{"formula": "monoclinic In2TeS", "sg": "P21/m", "xc": "PBEsol", "mean electron effective mass [m_e]": 0.24}
{"formula": "rhombohedral Sr2Cl2BrI", "sg": "R3m", "xc": "PBE", "mean electron effective mass [m_e]": 0.36}
{"formula": "rutile germania", "sg": "P42/mnm", "case": "+1% (100) biaxial strain", "xc": "r2SCAN", "mean electron effective mass [m_e]": 0.25}
{"formula": "trigonal MgNi2O3", "sg": "P-3m1", "case": "-3% (0001) biaxial strain", "xc": "r2SCAN", "remark": "doubtful", "mean electron effective mass [m_e]": 1.42}
{"formula": "defect chalcopyrite cadmium gallium selenide", "xc": "PBE+D3(BJ)", "mean electron effective mass [m_e]": 0.14, "measured": "electron mass 0.14 m_e (single crystal, 13 K, analysis of measured exciton spectra)"}
{"formula": "trigonal GeHfO4", "sg": "P312", "xc": "LAK", "mean electron effective mass [m_e]": 0.63}
{"formula": "rhombohedral In3Ga2P4As", "sg": "R3m", "case": "4 GPa", "xc": "PBE+D3", "mean electron effective mass [m_e]": 0.08}
{"formula": "monoclinic BiAl3O6", "sg": "Pm", "xc": "PBEsol", "mean electron effective mass [m_e]": 0.82}
{"formula": "ZrPtS2Se2", "case": "atomically thin sheet", "xc": "WC", "mean electron effective mass [m_e]": 0.39}
{"formula": "tetragonal GaBAs2", "sg": "P-4m2", "case": "4 GPa", "xc": "PBE", "mean electron effective mass [m_e]": 0.24}
{"formula": "orthorhombic HfZr3O8", "sg": "Amm2", "case": "+1.5% (001) biaxial strain", "xc": "PBE", "mean electron effective mass [m_e]": 0.82}
{"formula": "SnGe3SSe3", "sg": "Pm", "case": "+1.5% uniaxial strain along [001]", "xc": "rev-vdW-DF2", "mean electron effective mass [m_e]": 0.24}
{"formula": "Bi3SbTe6", "case": "atomically thin sheet, under an in-plane biaxial strain of +0.8%", "xc": "r2SCAN", "mean electron effective mass [m_e]": 0.11}
{"formula": "hexagonal W3MoTe8", "sg": "P-6m2", "case": "+3% (0001) biaxial strain", "xc": "vdW-DF-cx", "mean electron effective mass [m_e]": 0.73}
{"formula": "trigonal In2AlP2As", "sg": "P3m1", "xc": "PBE+D4", "mean electron effective mass [m_e]": 0.08}
{"formula": "rhombohedral Ga2Al3P4As", "sg": "R3m", "xc": "r2SCAN", "mean electron effective mass [m_e]": 0.34}